Calculated properties

Task: estimate the revTPSS result for W4N3 (I4/mmm).
Answer: DOS within ~0.2 eV of E_F 0.717 states/eV per atom

Q: What does PET-OMat-S (machine-learned potential) give for ZrNbN2 (R-3m)?
A: The heat of formation is -1.39 eV atom⁻¹.

Task: estimate the MACE-MPA-0 (machine-learned potential) result for YBiO4 (I4_1/amd).
Answer: isotropic shear modulus μ (Hill approximation) 29.64 GPa, E_Hill 80.76 GPa, single-crystal elastic constant C11 136.4 GPa, single-crystal elastic constant C12 52.94 GPa, single-crystal elastic constant C13 79.24 GPa and single-crystal elastic constant C33 227.6 GPa

Task: estimate the SevenNet-l3i5 (machine-learned potential) result for SnGeSi14 (P-4m2) (remark: without LO-TO splitting).
Answer: top zone-centre optical mode 444 cm-1

Task: estimate the RPBE result for K4SnS4 (P-43m) ((001) in-plane biaxial strain of +0.75%) (remark: doubtful).
Answer: orientationally averaged effective hole mass (harmonic average) 6.129 m_e

Q: What does DFT (PBE) give for Sr2TiSnO6 (I4/m) (uniaxially strained by +2% along [001])?
A: The lattice constant a is 5.622 Å, the c lattice constant is 8.279 Å, the density is 5.557 g/cm³, the ⟨d_NN⟩ is 2.122 Å, the shortest Sr–neighbor distance in the first coordination shell is 2.637 Å and the maximum first-shell bond length around strontium is 3.127 Å.

Task: estimate the hybrid DFT (HSE06) result for a sheet of ScGeBiS4.
Answer: theoretical E_g 1.77 eV

Task: estimate the DFT (PBEsol) result for InGa3N4 (P6_3mc) (strained +1.12% in shear between [1-100] and [0001]).
Answer: E_strained − E_unstrained 0.372 meV per atom and tangential stress 0.867 GPa

Q: What does DFT-LDA give for GeZrO4 (Cmmm)?
A: The incompressibility is 239 GPa.
Measurements on GeZrO4 (I41/a) find a bulk modulus of 238 GPa.

Task: estimate the DFT (PBE) result for Co2AgCu2 (R-3m) ((0001) in-plane biaxial strain of +2.4%).
Answer: lattice constant a 2.695 Å, c lattice constant 31.55 Å, density 8.857 g/cm³, ⟨d_NN⟩ 2.529 Å, shortest Cu–neighbor distance in the first coordination shell 2.559 Å and maximum first-shell bond length around copper 2.779 Å

Task: estimate the DFT (r2SCAN) result for MgSn5O6 (Cm) (uniaxially strained by +1.6% along [010]) (remark: doubtful).
Answer: conduction-band effective mass 0.38 m_e

Task: estimate the DFT (PBE) result for c-Na3SbS4 (pressure: 0.5 GPa).
Answer: orientationally averaged effective hole mass (harmonic average) 0.974 m_e

Q: What does DFT (PBEsol) give for 4H diamond (C) (P6_3/mmc)?
A: The lattice constant a is 2.507 Å, the c lattice constant is 8.271 Å, the density is 3.543 g/cm³, the ⟨d_NN⟩ is 1.537 Å, the shortest C–neighbor distance in the first coordination shell is 1.537 Å and the maximum first-shell bond length around carbon is 1.562 Å.
In the lab, C (graphite, P63/mmc) shows a density of 2.25 g/cm³ (fibre).

Q: What does PW91 give for TaSi4C5 (R3m) (remark: doubtful: it includes the strain energy of another functional's geometry)?
A: The heat of formation is -0.11 eV atom⁻¹.

Q: What does WC give for BiAs6 (C2/m)?
A: The DOS within ~0.2 eV of E_F is 0.470 states/eV per atom.

Task: estimate the GW (G0W0@PBE) result for Al4P3N (P-43m).
Answer: theoretical E_g 1.21 eV

Q: What does rVV10 give for WMo3S8 (P-6m2) (-1.6% biaxial strain in the (0001) plane)?
A: The E_strained − E_unstrained is 7.979 meV per atom and the mean in-plane stress σ_∥ (positive = tensile) is -4.412 GPa.

Q: What does MACE-MPA-0 (machine-learned potential) give for V2NbCN2 (Pm) (remark: without LO-TO splitting)?
A: The top zone-centre optical mode is 619 cm-1.

Task: estimate the DFT (PBE) result for MgZn3Se4 (P3m1).
Answer: lattice constant a 4.091 Å, c lattice constant 13.43 Å, density 4.576 g/cm³, ⟨d_NN⟩ 2.492 Å, shortest Se–neighbor distance in the first coordination shell 2.478 Å and maximum first-shell bond length around selenium 2.603 Å

Q: What does PET-OMat-S (machine-learned potential) give for SrVBi2 (I4/mmm)?
A: The heat of formation is -0.19 eV atom⁻¹.

Q: What does DFT (PBE) give for Si3As4 (P-43m) (at the lattice parameters of Ge3As4)?
A: The ⟨d_NN⟩ is 2.477 Å and the average of the 4 shortest interatomic distances from the Si site is 2.477 Å.

Task: estimate the DFT (PBEsol) result for CdZn2Te3 (P6_3mc).
Answer: single-crystal elastic constant C33 91.52 GPa and single-crystal elastic constant C44 15.87 GPa

Task: estimate the DFT (PBEsol) result for Ge3Si3N8 (Pm) (pressure: 2 GPa).
Answer: maximum first-shell bond length around germanium 1.852 Å and volumetric change -0.922 %

Q: What does MACE-MPA-0 (machine-learned potential) give for HgCd3S2Se2 (P3m1)?
A: The single-crystal elastic constant C44 is 11.96 GPa, the Poisson's ratio ν_H in the Hill approximation is 0.353, the polycrystalline longitudinal sound velocity is 3.353 km s⁻¹, the v_t (polycrystal) is 1.598 km s⁻¹ and the Debye temperature from elastic wave velocities is 175.3 K.

Q: What does MEAM (force field) give for FeCo4Ni3 (P3m1) (strained +5.4% in shear between [11-20] and [1-100])?
A: The E_strained − E_unstrained is 9.622 meV per atom and the tangential stress is 4.753 GPa.

Task: estimate the SCAN result for NbWMo (I4mm).
Answer: DOS within ~0.2 eV of E_F 0.410 states/eV per atom and average v_F 8.379 10⁵ m/s

Q: What does DFT (PBE) give for Pb2TiSnO6 (Fm-3m) (+2% uniaxial strain along [001])?
A: The density is 8.420 g/cm³, the ⟨d_NN⟩ is 2.159 Å, the shortest Sn–neighbor distance in the first coordination shell is 2.063 Å, the maximum first-shell bond length around tin is 2.107 Å and the average Poisson strain is -0.556 %.

Q: What does DFT (PBE) give for ZrS (P6_3/mmc)?
A: The atomic volume is 17.7 Å³/atom.
Experiment gives ZrS (P4/nmm) a volume of 19.88 Å³/atom (diffraction).

Q: What does DFT (PBEsol) give for Mn3O4 (Fdd2) (remark: doubtful)?
A: The orientationally averaged effective hole mass (harmonic average) is 3.334 m_e.

Q: What does DFT (PBE) give for Ba2CdGeO5 (Pmm2)?
A: The DOS within ~0.2 eV of E_F is 0.156 states/eV per atom.

Q: What does rev-vdW-DF2 give for MoSeTe (P3m1)?
A: The atomic volume is 22.8 Å³/atom.

Q: What does CHGNet 0.3.0 (machine-learned potential) give for Sr2NbTiO6 (P4/mmm) (+2.25% shear strain between [110] and [001])?
A: The E_strained − E_unstrained is 1.019 meV per atom and the tangential stress is 1.102 GPa.